Computed values

At the DFT-PBE level, Mg2ZrSiO6 [R3] shows a C33 of 213.8 GPa, a C44 of 77.12 GPa, a Poisson's ratio (Voigt–Reuss–Hill average) of 0.256, a polycrystalline P-wave velocity of 7.892 km/s, a transverse acoustic velocity vT in polycrystalline form of 4.521 km/s and a Debye temperature from elastic wave velocities of 688.2 K.
According to AM05, SnSi₃ [P-4m2] has a C33 of 120.7 GPa and a C44 of 56.79 GPa.
At the DFT (LDA) level, wurtzite AlP [P63mc] shows a C33 of 177.8 GPa and a C44 of 36.72 GPa.
According to DFT-PBE, ScY6Li [P-6m2] has a C33 of 71.12 GPa and a C44 of 11.15 GPa.
At the DFT-PBE level, α-Ti shows a C33 of 188.0 GPa, a C44 of 43.10 GPa, an intraband plasma frequency ωp (isotropic average) of 3.798 eV, an in-plane Drude plasma frequency of 3.769 eV, a ħω_p,c of 3.855 eV and a bulk resistivity × MFP, directional mean of 11.78 10⁻¹⁶ Ω m². In experiments on it, the C33 is 181 GPa (hcp), the C44 is 46.7 GPa (single crystal, 300 K) and the plasma energy is 2.52 eV (Drude fit by eye to infrared optical constants).
According to AM05, MoSiAs [P4/nmm] has a C33 of 300.5 GPa, a C44 of 97.50 GPa, a Poisson's ratio (Voigt–Reuss–Hill average) of 0.279, a polycrystalline P-wave velocity of 6.402 km/s, a transverse acoustic velocity vT in polycrystalline form of 3.546 km/s and a Debye temperature from elastic wave velocities of 474.8 K.
According to PBE+D3(BJ), HfSe₂ [P-3m1] (with the lattice vectors of HfS₂) has a C33 of 126.9 GPa and a C44 of 36.34 GPa.
According to DFT-r2SCAN, AlB₂As₃ [P3m1] has a C33 of 272.6 GPa, a C44 of 68.76 GPa, a Poisson's ratio (Voigt–Reuss–Hill average) of 0.195, an empirically estimated Vickers hardness of 12.21 GPa, a polycrystalline P-wave velocity of 6.848 km/s and a transverse acoustic velocity vT in polycrystalline form of 4.218 km/s.
According to optB88-vdW, ZrSSe [P3m1] has a C33 of 40.70 GPa, a C44 of 10.96 GPa and a Poisson's ratio (Voigt–Reuss–Hill average) of 0.231.
According to PBE+D3(BJ), HfSSe [P3m1] has a C33 of 44.41 GPa and a C44 of 12.63 GPa.
At the DFT-PBEsol level, GeSi₃ [P3m1] shows a C33 of 200.9 GPa, a C44 of 46.13 GPa, a Poisson's ratio (Voigt–Reuss–Hill average) of 0.226, an empirically estimated Vickers hardness of 8.875 GPa, a polycrystalline P-wave velocity of 7.247 km/s and a transverse acoustic velocity vT in polycrystalline form of 4.314 km/s.
At the PBE+D3(BJ) level, MgSiN₂ [R3m] shows a C33 of 367.9 GPa and a C44 of 56.47 GPa.
According to GFN1-xTB (tight binding), TiSi₅N₈ [I-4] has a C33 of 274.9 GPa, a C44 of 101.8 GPa and a Poisson's ratio (Voigt–Reuss–Hill average) of 0.322.
At the optB88-vdW level, ZnHgS₂ [P3m1] (with the lattice vectors of CdHgS₂) shows a C33 of 75.43 GPa, a C44 of 15.83 GPa, a Poisson's ratio (Voigt–Reuss–Hill average) of 0.272, a polycrystalline P-wave velocity of 3.272 km/s, a transverse acoustic velocity vT in polycrystalline form of 1.830 km/s and a Debye temperature from elastic wave velocities of 202.7 K.
At the DFT-PBE level, SrLi2Si2 [I4/mmm] shows a C33 of 53.95 GPa, a C44 of 37.77 GPa, a Poisson's ratio (Voigt–Reuss–Hill average) of 0.172, a polycrystalline P-wave velocity of 5.627 km/s, a transverse acoustic velocity vT in polycrystalline form of 3.543 km/s and a Debye temperature from elastic wave velocities of 419.4 K.
At the DFT-r2SCAN level, wurtzite BP shows a C33 of 477.8 GPa, a C44 of 143.9 GPa, a Poisson's ratio (Voigt–Reuss–Hill average) of 0.119, an empirically estimated Vickers hardness of 26.27 GPa, a polycrystalline P-wave velocity of 11.64 km/s and a transverse acoustic velocity vT in polycrystalline form of 7.657 km/s. Experiment gives BP (F-43m) a Poisson's ratio of 0.19. Experiment gives BP (sphalerite, F-43m) a microindentation hardness of 37 GPa (low-temperature form).
According to DFT-PBE, KBiTe₂ [R-3m] (with the lattice vectors of TlBiTe₂) has a C33 of 42.34 GPa, a C44 of 21.53 GPa, a Poisson's ratio (Voigt–Reuss–Hill average) of 0.276, a polycrystalline P-wave velocity of 3.019 km/s, a transverse acoustic velocity vT in polycrystalline form of 1.678 km/s and a Debye temperature from elastic wave velocities of 168.0 K.
At the DFT (LDA) level, 2H-SiC [P63mc] shows a C33 of 577.4 GPa, a C44 of 161.2 GPa, a Poisson's ratio (Voigt–Reuss–Hill average) of 0.165, an empirically estimated Vickers hardness of 29.95 GPa, a polycrystalline P-wave velocity of 12.23 km/s and a transverse acoustic velocity vT in polycrystalline form of 7.751 km/s. Measurements on SiC (phase not stated) find a Poisson's ratio of 0.17 (single crystal), a Knoop hardness of 2600 kgf/mm² (298 K), a longitudinal speed of sound of 12099 m/s (ceramic) and a transverse speed of sound of 7.57 km/s (typical polycrystalline ceramic, density 3.16 g/cm3).
According to DFT (LDA), SbI₃ [P-31m] has a C33 of 19.78 GPa, a C44 of 4.39 GPa and a Poisson's ratio (Voigt–Reuss–Hill average) of 0.280.
According to DFT-PBEsol, Sc2InBN4 [P4/mmm] has a C33 of 244.4 GPa and a C44 of 65.47 GPa.
According to PBE+D3(BJ), TaTiSe₄ [P-6m2] has a C33 of 63.09 GPa, a C44 of 20.10 GPa and a Poisson's ratio (Voigt–Reuss–Hill average) of 0.225.
At the vdW-DF-cx level, CdZnS₂ [P3m1] shows a C33 of 123.7 GPa and a C44 of 19.97 GPa.
According to DFT-PBE, KSrBr₃ [P4/mbm] (with the lattice vectors of KSrCl₃) has a C33 of 95.39 GPa, a C44 of 5.63 GPa and a Poisson's ratio (Voigt–Reuss–Hill average) of 0.396.
At the DFT-PBEsol level, InAl₂As₃ [P3m1] (with the lattice vectors of GaAl₂As₃) shows a C33 of 153.0 GPa and a C44 of 28.86 GPa.
According to DFT-PBEsol, Al₂PAs [R3m] has a C33 of 153.4 GPa, a C44 of 37.43 GPa, a Poisson's ratio (Voigt–Reuss–Hill average) of 0.272, an empirically estimated Vickers hardness of 6.421 GPa, a polycrystalline P-wave velocity of 6.661 km/s and a transverse acoustic velocity vT in polycrystalline form of 3.725 km/s.
According to DFT (LDA), KYS₂ [R-3m] has a C33 of 88.90 GPa, a C44 of 35.07 GPa, a Poisson's ratio (Voigt–Reuss–Hill average) of 0.242, a polycrystalline P-wave velocity of 5.476 km/s, a transverse acoustic velocity vT in polycrystalline form of 3.196 km/s and a Debye temperature from elastic wave velocities of 365.6 K.
According to DFT (LDA), K2NiF4-type Sr₂HfO₄ (P = 4 GPa) has a C33 of 301.7 GPa and a C44 of 66.55 GPa.
At the r2SCAN+SOC level, CuAu-type NaBi shows a C33 of 51.06 GPa, a C44 of 10.47 GPa, a Poisson's ratio (Voigt–Reuss–Hill average) of 0.312, a polycrystalline P-wave velocity of 2.587 km/s, a transverse acoustic velocity vT in polycrystalline form of 1.351 km/s and a Debye temperature from elastic wave velocities of 147.0 K. In the lab, NaBi (P4/mmm) shows a Debye temperature of 140 K (tetragonal, calorimetric, low-temperature heat capacity).
At the vdW-DF-cx level, InGaTe₂ [P-6m2] shows a C33 of 41.66 GPa, a C44 of 11.99 GPa and a Poisson's ratio (Voigt–Reuss–Hill average) of 0.265.
At the DFT-PBEsol level, TaMo2CN2 [P-6m2] shows a C33 of 860.6 GPa, a C44 of 221.7 GPa, an intraband plasma frequency ωp (isotropic average) of 4.333 eV, an in-plane Drude plasma frequency of 4.310 eV, a ħω_p,c of 4.378 eV and a bulk resistivity × MFP, directional mean of 13.07 10⁻¹⁶ Ω m².
At the PBE+D3(BJ) level, Bi2S3 [R-3m] shows a C33 of 41.26 GPa, a C44 of 24.00 GPa and a Poisson's ratio (Voigt–Reuss–Hill average) of 0.238.
At the DFT (LDA) level, rutile HfO₂ shows a C33 of 513.4 GPa, a C44 of 110.3 GPa and a Poisson's ratio (Voigt–Reuss–Hill average) of 0.306. As measured, HfO2 (phase not stated) has a Poisson's ratio of 0.2.